{"formula": "WCoB", "sg": "Pnma, orthorhombic", "xc": "r2SCAN meta-GGA", "bulk modulus [GPa]": 357}
{"formula": "SrCuF4", "sg": "I4/mcm", "xc": "HSE06 hybrid DFT", "theoretical Eg [eV]": 5.56}
{"formula": "YScSe₃", "sg": "Pnma, orthorhombic", "xc": "r²SCAN+rVV10", "E_f [eV per atom]": -2.04}
{"formula": "Bi₄Au₂O₉", "sg": "P4̄2₁c, tetragonal", "xc": "r²SCAN+rVV10", "mean atomic volume [Å3/atom]": 15.0, "observed": "Bi4Au2O9 (Pbca): volume = 15.05 Å³/atom (diffraction)"}
{"formula": "ordered W₀.₂₅Mo₀.₇₅O₂", "sg": "P1, triclinic", "xc": "r2SCAN meta-GGA", "magnetization M [μB per atom]": 0.01}
{"formula": "YInN₂", "sg": "Pna2₁, orthorhombic", "xc": "r2SCAN meta-GGA", "magnetization M [μB per atom]": 0.00}
{"formula": "RaMnO(BO₃)", "sg": "P6̄, hexagonal", "xc": "r²SCAN+U+rVV10", "max. atomic moment [μ_B]": 3.27, "volume magnetization μ0M [T]": 0.00, "magnetic energy difference ΔE = E_other − EFM (lowest-energy other order) [meV per magnetic atom]": -76}
{"formula": "Rb2AuI7", "sg": "I4/mmm", "xc": "r²SCAN+rVV10", "E_f [eV per atom]": -0.69}
{"formula": "FeRuO₄", "sg": "I4₁md, tetragonal", "xc": "r2SCAN meta-GGA", "E_f [eV per atom]": -1.33}
{"formula": "TaMn₂", "sg": "Fd3̄m, cubic", "case": "non-spin-polarized", "xc": "DFT (PBE)", "E_f [eV per atom]": -0.19, "observed": "TaMn2 (C14 Laves, MgZn2-type, P63/mmc): formation enthalpy = -43.51 kJ/mol (high-temperature direct synthesis calorimetry)"}
{"formula": "bismuthinite (Bi₂S₃)", "xc": "DFT (PBEsol)", "calculated density [g/cm³]": 7.04, "observed": "density = 6.8 g/cm³ (bismuthinite)"}
{"formula": "PdPb₅Bi₄", "sg": "I4̄, tetragonal", "xc": "DFT (PBE)", "magnetization M [μB per atom]": 0.00}